PW91 gives orthorhombic MnPtNi$_2$ [Pmm2] (remark: doubtful: it includes the strain energy of another functional's geometry) a ΔH$_f$ of -0.2 eV per atom.
SevenNet-0 (machine-learned potential) gives tetragonal Ti$_2$Ru$_4$IrAl$_3$ [P4mm] ((001) biaxial strain, ε = -0.8%) an average volume per atom of 14 Å³ per atom.
PBE predicts that cubic barium fluoride (remark: without LO-TO splitting) has a highest Γ-point phonon frequency of 236 cm^-1. In experiments on it, the highest zone-centre phonon is 240.9 cm⁻¹ (fluorite, single crystal, 300 K, Raman spectroscopy).
r²SCAN predicts that cubic Y$_2$Mn$_2$S$_7$ [Fd-3m] (non-spin-polarized) (remark: doubtful: it includes the strain energy of another functional's geometry) has a ΔE vs. FM start of 2049 meV per Mn atom.
PBEsol gives cubic KLaZrNbO$_6$ [F-43m] an average volume per atom of 13 Å³ per atom.
PBEsol gives tetragonal Al$_3$P$_2$As [I-4m2] a B$_0$ of 82 GPa.
r²SCAN predicts that cubic Laves phase HfZn$_2$ has a density of states N(E) averaged over approximately E$_F$ ± 0.2 eV of 1.087 states/eV per atom, a polycrystalline shear modulus in the Voigt-Reuss-Hill approximation of 67.50 GPa, an E$_{VRH}$ of 171.1 GPa, a C$_{11}$ of 211.0 GPa, a C$_{12}$ of 78.38 GPa and a C$_{44}$ of 68.30 GPa.
PBEsol predicts that tetragonal BaPd$_2$PAs [P4mm] has a ΔH$_f$ of -0.8 eV per atom.
PBE gives orthorhombic barium nitridoborate [P2$_1$2$_1$2$_1$] (remark: doubtful) a hole effective mass m$_h$* harmonically averaged over directions of 3.973 m0.
PW91 gives fluorite-type CoSi2 [Fm-3m] (remark: without LO-TO splitting) a highest Γ-point phonon frequency of 330 cm^-1.
r²SCAN gives tetragonal barium tin oxide [I4/m] (same cell size and shape as BaTiO$_3$) an average nearest-neighbor distance ⟨d$_{NN}$⟩ of 2.091 Å and an average distance from the Sn site to its 4 nearest neighbors of 2.016 Å.
PBE gives rhombohedral cesium hexafluorobismuthate [R-3] ((0001) biaxial strain, ε = -1%) a lowest ω$_{opt}$(Γ) (< 0 if imaginary) of 47.95 cm^-1, a ⟨ε$_∞$⟩ of 2.223, an isotropically averaged refractive index n(λ → ∞) of 1.491 and a birefringence Δn (n$_e$ − n$_o$) of 0.007.
r²SCAN gives cubic cesium hexabromoselenate [Fm-3m] a mass density of 4.258 g/cc, an average nearest-neighbor distance ⟨d$_{NN}$⟩ of 2.873 Å, a lattice parameter along the a axis of 10.87 Å and an average distance from the Cs site to its 12 nearest neighbors of 3.846 Å.
PBE predicts that Ga5AlSb6 [C222] has a ΔH$_f$ of -0.2 eV per atom.
PBE+D3(BJ) gives WVS4 [P-6m2] (+1% biaxial strain in the (0001) plane, other dimensions held) an average nearest-neighbor distance ⟨d$_{NN}$⟩ of 2.382 Å, a minimum first-shell coordination distance d$_{min}$ of S of 2.353 Å and a maximum first-shell bond length around sulfur of 2.412 Å.
PBE gives monoclinic RbKAu$_6$S$_4$ [Cm] a minimum first-shell coordination distance d$_{min}$ of K of 3.282 Å and a maximum first-shell bond length around potassium of 4.041 Å.